## AuIn2Ga2 in P4/mbm
DFT-r2SCAN results
average volume per atom: 21.3 A^3/atom

## Ti4Ir5Zn in P4/mmm
DFT-r2SCAN results
average volume per atom: 14.6 A^3/atom

## MnFe3 in P-6m2
DFT-r2SCAN results
average volume per atom: 12.9 A^3/atom

## BaPa2F11 in Ibam
DFT-r2SCAN results
average volume per atom: 20.2 A^3/atom

## CaFeF4 in C2/c
r2SCAN+U results
average volume per atom: 12.8 A^3/atom

## Ti3Cu4Si2 in P-62m
DFT-r2SCAN results
average volume per atom: 13.5 A^3/atom

## Li2FeV(PO4)2 in P2_1/m
r2SCAN+U results
average volume per atom: 10.4 A^3/atom

## Ag5S2F2 in C2/m
DFT-r2SCAN results
average volume per atom: 18.1 A^3/atom

## Na2TmSbS4 in P2/m
DFT-r2SCAN results
average volume per atom: 22.4 A^3/atom

## Li2CoAlO4 in C2/m
r2SCAN+U results
average volume per atom: 8.0 A^3/atom

## Ca4Ir7As6 in Im-3m
DFT-r2SCAN results
average volume per atom: 17.1 A^3/atom

## La8NiIr3Au4 in R-3m
DFT-r2SCAN results
average volume per atom: 27.8 A^3/atom

## CrRh5Ga4 in Pmmm
DFT-r2SCAN results
average volume per atom: 13.6 A^3/atom

## RhIn3 in Cmcm
DFT-r2SCAN results
average volume per atom: 20.7 A^3/atom

## AgCu(SeO4)2 in P-1
DFT-r2SCAN results
average volume per atom: 13.3 A^3/atom

## LiTl2Rh3F12 in R-3m
DFT-r2SCAN results
average volume per atom: 15.0 A^3/atom

## C7H8O3 in P-1
r2SCAN+rVV10 results
average volume per atom: 8.6 A^3/atom
observed: volume = 9.56 Å³/atom (293 K, diffraction)

## BaCu2Si2 in Cmcm
DFT-r2SCAN results
average volume per atom: 20.8 A^3/atom

## NaAcCoO4 in P2_1/m
r2SCAN+U results
average volume per atom: 18.3 A^3/atom

## scheelite-type NH4TcO4
r2SCAN+rVV10 results
average volume per atom: 10.5 A^3/atom
observed: volume = 11.05 Å³/atom (diffraction)

## LaRh2GeN in Cmcm
DFT-r2SCAN results
average volume per atom: 16.2 A^3/atom

## Na3SmTb2S6 in C2/m
DFT-r2SCAN results
average volume per atom: 23.1 A^3/atom

## YPd3Au4 in I4/mmm
DFT-r2SCAN results
average volume per atom: 17.4 A^3/atom

## Li5RuO6 in C2/m
DFT-r2SCAN results
average volume per atom: 8.4 A^3/atom

## KZnBr3·2H2O in P2_1/c
DFT-r2SCAN results
average volume per atom: 18.6 A^3/atom

## ScNi2P2 in I4/mmm
DFT-r2SCAN results
average volume per atom: 12.9 A^3/atom

## MoRh3Ga2 in P4/mmm
DFT-r2SCAN results
average volume per atom: 13.8 A^3/atom

## CsSrYCl6 in P312
r2SCAN+rVV10 results
average volume per atom: 36.6 A^3/atom

## Si (silicon) in Cmcm
DFT-r2SCAN results
average volume per atom: 23.3 A^3/atom
observed: Si (Fd-3m): volume = 20.02 Å³/atom (298 K, diffraction)

## Sr2Rh4PdSb3 in P-4m2
DFT-r2SCAN results
average volume per atom: 21.2 A^3/atom

## Ag4Zn3Ga4 in Pmmm
DFT-r2SCAN results
average volume per atom: 16.7 A^3/atom

## LiSc3I8 in R-3m
r2SCAN+rVV10 results
average volume per atom: 34.1 A^3/atom